Calculated properties

Calculations on ordered Sn0.25Si0.25Ge0.5 (P-4m2, tetragonal) with r2SCAN+rVV10 yield a computed lowest direct bandgap of 0.385 eV.
With HSE06@PBE, we obtain for ordered MoS0.25Se1.75 (P3m1, trigonal) a computed lowest direct bandgap of 1.589 eV.
With HSE, we obtain for BaPbZr2O6 (Amm2, orthorhombic) a computed lowest direct bandgap of 5.128 eV.
Calculations on cubic perovskite lanthanum aluminate (+2.25% (001) biaxial strain) with BLYP+D4 yield a computed lowest direct bandgap of 3.515 eV. In the lab, unstrained LaAlO3 (R-3c) shows a band gap of 5.6 eV (single crystal, optical measurement).
With optB86b-vdW, we obtain for InB7N8 (Cmm2) (at 8 GPa) a computed lowest direct bandgap of 2.586 eV.
With PBE+D3(BJ), we obtain for ordered Mg0.5Hg0.5Cl2 (P-4m2, tetragonal) a computed lowest direct bandgap of 2.361 eV.
Calculations on W3MoSe4Te4 (Cm) (+1.6% biaxial strain in the (100) plane, other dimensions held) with HSE06@PBE yield a computed lowest direct bandgap of 1.271 eV.
Calculations on ordered Y3Sc0.5Ga0.5N4 (C2/m, monoclinic) with LDA yield a computed lowest direct bandgap of 0.552 eV.
With HSE, we obtain for ScPb2TaO6 (Pmm2, orthorhombic) ((001) in-plane biaxial strain of +1%, no out-of-plane cell relaxation) a computed lowest direct bandgap of 3.866 eV.
With HSE06@PBE, we obtain for ordered Hf0.5Zr0.5O2 (Cmmm, orthorhombic) a computed lowest direct bandgap of 5.666 eV.
With GW (G₀W₀@LDA), we obtain for carbon dioxide (Fd-3m, cubic) a computed lowest direct bandgap of 6.747 eV.
With GGA-PBEsol, we obtain for alpha-PbO2-type titanium dioxide (-0.5% (010) biaxial strain) a computed lowest direct bandgap of 2.684 eV. In the lab, unstrained TiO2 (anatase, I41/amd) shows a smallest direct gap of 3.5 eV.